{"compound": "GaInS₂Te", "space_group": "Cc", "method": "optPBE-vdW", "formation energy referenced to the I41md phases of Ga₂S₂Te and In₂S₂Te [meV per atom]": 1.257}
{"compound": "CaSrF2", "space_group": "R-3m", "method": "PET-MAD-S 1.6 (machine-learned potential)", "E_form [eV per atom]": -3.06}
{"compound": "CaAuAgGeTe₄", "space_group": "I4̄", "method": "DFT (r2SCAN)", "calculated minimum vertical band gap [eV]": 0.459}
{"compound": "MgCaSe₂", "space_group": "Cmcm", "method": "LMBJ", "remark": "doubtful", "average electron effective mass [mₑ]": 0.65}
{"compound": "PtHfS₂Se₂", "space_group": "C2/m", "method": "r2SCAN+rVV10", "E_form [eV per atom]": -1.03}
{"compound": "Zn₅STe₄", "space_group": "I4̄m2", "method": "PET-OMAD-S (machine-learned potential)", "E_form [eV per atom]": -0.46}
{"compound": "MgGeTe₂", "space_group": "P6₃mc", "method": "r2SCAN+rVV10", "calculated VBM–CBM gap [eV]": 1.20}
{"compound": "Na₂B₂ZrO₆", "space_group": "R3̄m", "method": "optB88-vdW", "volume per atom [Å^3/atom]": 11.7}
{"compound": "PbSi₄O₉", "space_group": "C2", "method": "DFT (r2SCAN)", "remark": "without LO-TO splitting", "highest optical phonon frequency at Γ [cm-1]": 1065}
{"compound": "CuPt4", "space_group": "I4/m", "method": "DFT (r2SCAN)", "mass per unit volume [g/cc]": 19.16, "avg. NN distance rNN [Å]": 2.701, "lattice parameter along the a axis [Å]": 6.132, "lattice constant c [Å]": 3.890, "mean bond length between the Cu site and its 12 nearest neighbours [Å]": 2.739}
{"compound": "PbK₂Sb₂", "space_group": "Ibam", "method": "PET-MAD-S 1.6 (machine-learned potential)", "volume per atom [Å^3/atom]": 42.7}
{"compound": "dehydroxylated pyrophyllite (Al₂Si₄O₁₁)", "space_group": "P1̄", "system": "uniaxial strain ∥ [010]: +1.5%", "method": "r2SCAN+D3(BJ)", "calculated VBM–CBM gap [eV]": 4.95}
{"compound": "TiPdNiGa", "space_group": "F-43m", "method": "r2SCAN+rVV10", "volume per atom [Å^3/atom]": 13.6}
{"compound": "ZnVBr₄", "space_group": "C2/m", "method": "PBEsol+DMFT", "remark": "not the ground state", "maximum dynamically screened moment of a d shell in the paramagnetic state [μB]": 2.987, "largest instantaneous d-shell magnetic moment [μB]": 3.078}
{"compound": "ScClIBr", "space_group": "C2", "method": "HSE06+D3", "mass per unit volume [g/cc]": 3.474, "avg. NN distance rNN [Å]": 2.629, "lattice parameter along the a axis [Å]": 6.936, "length of lattice vector b [Å]": 11.52, "lattice constant c [Å]": 7.093, "β angle of the conventional unit cell [°]": 104.2}
{"compound": "K2Na2SnO4", "space_group": "C2/m", "method": "GW (G0W0 from r2SCAN)", "calculated minimum vertical band gap [eV]": 2.807}
{"compound": "SnHgCu₂STe₃", "space_group": "Cm", "system": "at a pressure of 1.5 GPa", "method": "DFT (r2SCAN)", "volume per atom [Å^3/atom]": 27.1}
{"compound": "Pb₃AlHf₈", "space_group": "P422", "method": "DFT (r2SCAN)", "remark": "doubtful", "formation energy referenced to the I4/mcm phases of Hf₂Pb and Hf₂Al [meV per atom]": -32.18}
{"compound": "Ba2SrIn2", "space_group": "P-3m1", "method": "HISS+SOC", "volume per atom [Å^3/atom]": 43.4}
{"compound": "Ti3Bi", "space_group": "Pm-3n", "method": "SCAN+rVV10", "density of states N(E) averaged over approximately EF ± 0.2 eV [states/eV per atom]": 1.671}
{"compound": "Al₂GaInSb₄", "space_group": "P4̄m2", "system": "at a pressure of 3 GPa", "method": "LAK", "calculated minimum vertical band gap [eV]": 1.078}
{"compound": "Sc₂S₂Te", "space_group": "Immm", "method": "MACE-MPA-0 (machine-learned potential)", "G_VRH [GPa]": 30.25, "modulus of elasticity (Hill average) [GPa]": 73.44, "ν_VRH": 0.214, "longitudinal acoustic velocity (polycrystalline average) [km/s]": 4.751, "polycrystalline transverse sound velocity [km/s]": 2.866, "Debye temperature ΘD from the average sound velocity [K]": 321.0}
{"compound": "MgPb2I6", "space_group": "C2/m", "system": "+3% uniaxial strain along [010]", "method": "PET-MAD-S 1.6+D3(BJ) (machine-learned potential)", "softest optical mode frequency at q = 0 (negative if unstable) [cm-1]": 18.98}
{"compound": "HgCdMg₂S₂Se₂", "space_group": "Pmm2", "system": "+3% (010) biaxial strain", "method": "DFT (r2SCAN)", "volume per atom [Å^3/atom]": 26.7}
{"compound": "Pt3CuAl2", "space_group": "P4/mmm", "method": "hybrid DFT (HSE06)", "calculated VBM–CBM gap [eV]": 0.00}
{"compound": "PdZr₆Si₂", "space_group": "P6̄2m", "method": "hybrid DFT (HSE06)", "volume per atom [Å^3/atom]": 19.8}
{"compound": "SnCo₂Si₂", "space_group": "P3̄m1", "method": "PBEsol+DMFT", "calculated VBM–CBM gap [eV]": 0.00}
{"compound": "body-centered cubic V", "system": "uniaxial strain ∥ [111]: -0.75%", "method": "r2SCAN+rVV10", "volume per atom [Å^3/atom]": 13.2, "expt.": "unstrained V (Im-3m): volume = 13.82 Å³/atom (diffraction)"}
{"compound": "InTlCuAgS₄", "space_group": "I4̄", "method": "B3LYP", "calculated VBM–CBM gap [eV]": 0.77}
{"compound": "Ruddlesden-Popper Fe₂Sr₃O₆", "system": "under +4.5% shear between [001] and [110]", "method": "DFT (r2SCAN)", "remark": "not the ground state", "softest optical mode frequency at q = 0 (negative if unstable) [cm-1]": 85.51}
{"compound": "La3AlC", "space_group": "Pm-3m", "method": "DFT (r2SCAN)", "density of states N(E) averaged over approximately EF ± 0.4 eV [states/eV per atom]": 0.684}
{"compound": "TlLa₂RbSe₄", "space_group": "P6̄m2", "method": "DFT (r2SCAN)", "mass per unit volume [g/cc]": 5.494, "avg. NN distance rNN [Å]": 3.133, "lattice parameter along the a axis [Å]": 4.432, "lattice constant c [Å]": 15.70, "mean bond length between the La site and its 6 nearest neighbours [Å]": 3.032}